First-principles data

compound; symmetry; case; theory; remark; result; experimental value
tetragonal Si5CGe4; I-4m2; under 12 GPa; r2SCAN; -; relative volume change -9.539 %; -
Cu3Ag; P-6m2; -; HSE06; -; bulk elastic modulus 110 GPa; -
Mg3HgO4; P4/nmm; -; LDA; -; calculated electronic band gap 0.00 eV; -
SrHfIrAl; F-43m; -; LDA; -; "mh* (harmonic average over directions) 0.292 m_0; median of the optical transition energies 2.084 eV"; -
Rb2PbAs2; Ibam; -; HSE06; -; "calculated density 4.527 g/cc; average nearest-neighbor distance 3.059 angstrom; a 7.590 angstrom; b-axis length 14.15 angstrom; c-axis lattice parameter 7.211 angstrom; average bond length from Pb to its 4 closest atoms 2.724 angstrom"; -
tetragonal ScNbAs; P4/nmm; -; r2SCAN; -; ρλ along the c-axis 29.93 10⁻¹⁶ Ω m²; -
Ti2CuGe; P4/mmm; +0.5% biaxial strain in the (001) plane; r2SCAN; -; frequency of the lowest Γ-point optical mode (negative values denote imaginary frequencies) 114.9 1/cm; -
rhombohedral H4GeNCl3; R3; under 0.5 GPa; PBEsol+D3(BJ); -; frequency of the lowest Γ-point optical mode (negative values denote imaginary frequencies) 58.53 1/cm; -
monoclinic LiC2N2Br; C2/m; -; WC; -; formation energy from the elements 0.16 eV atom⁻¹; -
cubic CO2; Pa-3; under 6 GPa; LDA; without LO-TO splitting; highest-frequency Γ mode without LO–TO splitting 2490 1/cm; CO2 (alpha-CO2 (cubic), Pa-3): highest zone-centre phonon 2344 cm⁻¹ (film, 65 K, infrared transmission spectroscopy)
hexagonal ZrNbGaC; P6_3mc; -; r2SCAN-L; -; volume per atom 15.6 A^3/atom; -
cubic PbTaO3; Pm-3m; -; LDA; -; volume per atom 13.0 A^3/atom; -
tetragonal Ge2SiC; P-4m2; under 6 GPa; TPSS; -; density of states within about 0.2 eV of the Fermi energy 0.060 states/eV per atom; -
rhombohedral Ga2Al2PBi3; R3m; at the lattice parameters of Ga2Al2PSb3; HSE12s; -; calculated electronic band gap 0.00 eV; -
tetragonal AgTaF6; P4_2/mcm; -; HISS+SOC; -; calculated electronic band gap 6.30 eV; -
tetragonal Rb2MgGeTe4; I-42m; ε_biax = -0.8% in the (100) plane; PBEsol; doubtful; ε(0) 10.1; -